Hf7Ge16OsO48 (#3) was studied in r2SCAN, where its volume equals 13.9 Å3/atom. Nb7Pb2C6 (#164) was studied in r2SCAN, where its volume equals 14.4 Å3/atom. TlMo3Se3 (#176) was studied in r2SCAN, where its volume equals 23.2 Å3/atom. Within r2SCAN+rVV10, KCuSe (Pnma) is found to have a volume of 25.1 Å3/atom. As measured, KCuSe (P63/mmc) has a volume of 24.06 Å³/atom (diffraction). Within r2SCAN+rVV10, Cs8ThPt6 (R-3) is found to have a volume of 36.7 Å3/atom. RaCa7W8O32 (#5) was studied in r2SCANh, where its volume equals 13.5 Å3/atom. Within OFR2, Pd9Ge2Si2Te4 (#8) is found to have a volume of 20.7 Å3/atom. Within HSE06, cubic double perovskite Sr2AlTaO6 is found to have a volume of 11.8 Å3/atom. CsGe4BSe10 (#82) was studied in r2SCAN+rVV10, where its volume equals 34.8 Å3/atom. Within r2SCAN, AlHf2SbN2 (#194) is found to have a volume of 13.6 Å3/atom. Within r2SCAN+rVV10, In3Al3SiS8 (P222) is found to have a volume of 23.4 Å3/atom. Within r2SCAN+U, Cs3Mo3(PO4)(SO4)5 (P1) is found to have a volume of 16.0 Å3/atom. Within HSE06, Mg2NbN3 (#15) is found to have a volume of 12.2 Å3/atom. Within r2SCAN+U, CrSb2O6 (#15) is found to have a volume of 11.5 Å3/atom. CrCo2Pd4 (C2/m) was studied in r2SCAN, where its volume equals 14.0 Å3/atom. Mg3In4 (#139) was studied in r2SCAN+rVV10, where its volume equals 22.9 Å3/atom. Within r2SCAN+rVV10, ordered Mg0.5Cd0.5Se (#115) is found to have a volume of 27.1 Å3/atom. Within r2SCAN, LiIr2O4 (#10) is found to have a volume of 11.3 Å3/atom. PbTa2N2Cl6 (#12) was studied in r2SCAN+rVV10, where its volume equals 21.9 Å3/atom. CsNb4O10 (#2) was studied in r2SCAN, where its volume equals 17.9 Å3/atom. Within r2SCAN+U, olivine-type CaMnGeO4 is found to have a volume of 13.1 Å3/atom. TaNb2C2 (#166) was studied in r2SCAN, where its volume equals 12.9 Å3/atom. Within r2SCAN, fluorite-type MgF2 (#225) is found to have a volume of 9.9 Å3/atom. In the lab, MgF2 (P42/mnm) shows a volume of 10.88 Å³/atom (diffraction). Within r2SCAN, Ac2Ti2O7 (Cmc21) is found to have a volume of 13.3 Å3/atom. Ca15PbO16 (#229) was studied in HSE06, where its volume equals 14.1 Å3/atom. Within r2SCAN, VS (Pnma) (no spin) is found to have a volume of 13.5 Å3/atom. When VS (Pnma) is measured, the volume is 14.11 Å³/atom (diffraction). Within r2SCAN+rVV10, ordered inverse spinel Mg2SnO4 (#91) is found to have a volume of 11.4 Å3/atom. Within r2SCAN, L12-ordered Mn3Ir is found to have a volume of 13.9 Å3/atom. Within r2SCAN, Sr3Sc2Si3O12 (#230) is found to have a volume of 12.3 Å3/atom. Na5ErMo4O16 (#88) was studied in r2SCAN, where its volume equals 14.0 Å3/atom. Ho8Ir7Si (#221) was studied in r2SCAN, where its volume equals 19.7 Å3/atom. Y3Bi5O12 (#19) was studied in r2SCAN+U, where its volume equals 16.3 Å3/atom.